Simulation summary

ScHf5N5 in C2/m was studied in r2SCAN meta-GGA, where its density equals 12.12 g/cm³, its energy above competing phases equals 32 meV/atom, its cohesive energy equals 7.25 eV/atom and its states at Fermi level equals 0.34 per eV per atom.

monoclinic Ca3Ti4N7 in No. 12 was studied in r2SCAN meta-GGA, where its volume equals 11.9 Å³/atom.

Within r2SCAN meta-GGA, the (102) facet of orthorhombic ScGaAl2O6 in No. 33 is found to have a surface energy of 1.63 J/m2.

As3Se4 in C2/m was studied in r2SCAN+rVV10, where its formation energy equals -0.01 eV/atom.

The (110) facet of orthorhombic NdNiGe2 in No. 63 (non-spin-polarized) was studied in r2SCAN meta-GGA, where its work function equals 3.15 eV.

orthorhombic AuGe in No. 51 was studied in r2SCAN meta-GGA, where its density equals 10.94 g/cm³, its energy above competing phases equals 43 meV/atom, its cohesive energy equals 3.59 eV/atom and its states at Fermi level equals 0.18 per eV per atom.

Within Meep, on r2SCAN+rVV10, monoclinic Te3Se in No. 12 is found to have a wire-grid extinction ratio at 365 nm of 19.6 dB and a wire-grid transmittance at 365 nm of 81 %.

tetragonal Mg31ZnO32 in No. 123 was studied in r2SCAN meta-GGA, where its bulk modulus equals 168 GPa.

Within r2SCAN+U, orthorhombic MgBeTi2V2O8 in No. 20 is found to have a shear modulus of 88 GPa and a Young's modulus of 227 GPa.

monoclinic SrCaLuInTe4 in No. 10 was studied in r2SCAN meta-GGA, where its bulk modulus equals 36 GPa.

double perovskite Sr2AlSbO6 was studied in r2SCAN meta-GGA, where its bulk modulus equals 177 GPa.

Within HSE06 hybrid DFT, rhombohedral LaAlO3 is found to have a calculated least direct gap of 5.52 eV, a density of 6.55 g/cm³ and an energy above competing phases of -44 meV/atom. When LaAlO3 (R-3c) is measured, the band gap is 5.6 eV (single crystal, optical measurement) and the density is 6.532 g/cm³ (perovskite, from unit-cell volume).

4H-GaN in No. 186 was studied in r2SCAN meta-GGA, where its density equals 6.11 g/cm³, its energy above competing phases equals -642 meV/atom and its cohesive energy equals 4.46 eV/atom. Experiment gives GaN (wurtzite, P63mc) a cohesive energy of 4.48 eV per atom. Experiment gives GaN (zincblende, wurtzite) a density of 6.1 g/cm³ (300 K).

Within r2SCAN+U, triclinic RbTlCr2V6O16 in No. 1 is found to have a shear modulus of 62 GPa and a Young's modulus of 162 GPa.

Within DFT (PBEsol), Heusler ScPd2Sn in Fm-3m is found to have a formation energy of -0.91 eV/atom.

Within HSE06 hybrid DFT, orthorhombic LiScWMo2O8 in No. 36 is found to have a calculated band gap of 2.44 eV.

Within HSE06 hybrid DFT, monoclinic Y2Sc4Si6O21 in No. 5 is found to have a calculated band gap of 6.47 eV.

Within r2SCAN meta-GGA, the (110) facet of cubic CoAl2 in No. 225 (non-spin-polarized) is found to have a surface energy of 1.68 J/m2.

Within HSE06 hybrid DFT, CdZnAs2P2 in C2221 is found to have a calculated least direct gap of 1.37 eV.

orthorhombic KTiSiO4F in No. 33 was studied in r2SCAN meta-GGA, where its shear modulus equals 52 GPa and its Young's modulus equals 128 GPa.

Within r2SCAN meta-GGA, L11 PtCu is found to have a volume of 13.6 Å³/atom.

AlTi4N3 in P63/mmc was studied in r2SCAN meta-GGA, where its product of λ and the phonons' mean square energy in r2SCAN, with any correction for spin-orbit coupling equals 240 meV² and its logarithmic mean energy of the phonons that couple in r2SCAN, with any correction for spin-orbit coupling equals 36.3 meV.

Within r2SCAN meta-GGA, cubic MnRuAl2 in No. 225 (remark: the magnetic order is undecided) is found to have a net magnetic moment of 0.84 μB/atom.

Within r2SCAN with independent particles and r2SCAN's gap, at long wavelengths, tetragonal KTaSi2O7 in No. 100 (gap: own, wavelength: 589, thickness: 500) is found to have a long-wave refractive index by independent particles of 1.75 and a long-wave birefringence by independent particles of 0.077.